Compound; Space group; Case; Theory; Result; experiment
monoclinic ZrY2O5; C2/c; (001)-plane biaxial strain: +1.5%; DFT-PBEsol; "lattice constant a 11.89 Å; lattice constant b 5.570 Å; lattice constant c 7.584 Å; density 5.088 g/cm³; mean distance to the nearest neighbour 2.126 Å; shortest distance from Zr to its first shell of neighbours 2.095 Å"; -
hexagonal MgCd; P-6m2; constrained to the CdZn lattice; DFT-PBE; "mean distance to the nearest neighbour 2.914 Å; mean distance from the Mg site to its 12 nearest neighbours 3.015 Å"; -
cubic MoNa2O4; -; -; rev-vdW-DF2; calculated band gap 4.46 eV; optical gap = 4.57 eV (absorption edge from [F(R)hv]^2 plot, UV-Vis diffuse reflectance)
trigonal MoZrN2; P-3m1; (0001)-plane biaxial strain: +0.5%; DFT-PBE; volume 11.2 Å³/atom; -
orthorhombic HfErC4; Pmmm; (010)-plane biaxial strain: +1.5%; DFT-PBEsol; net magnetic moment 0.40 μB/atom; -
alpha-WO3; P4/nmm; under uniaxial strain of +1.5% in the [001] direction; PW91; volume 14.5 Å³/atom; unstrained WO3 (P4/nmm): volume = 13.83 Å³/atom (diffraction)
rhombohedral GeSi6; R3m; (0001)-plane biaxial strain: +1%; Tersoff (force field); volume 20.7 Å³/atom; -
monoclinic Mo3CrN2; C2/m; -; PET-OMat-S (machine-learned potential); volume 11.6 Å³/atom; -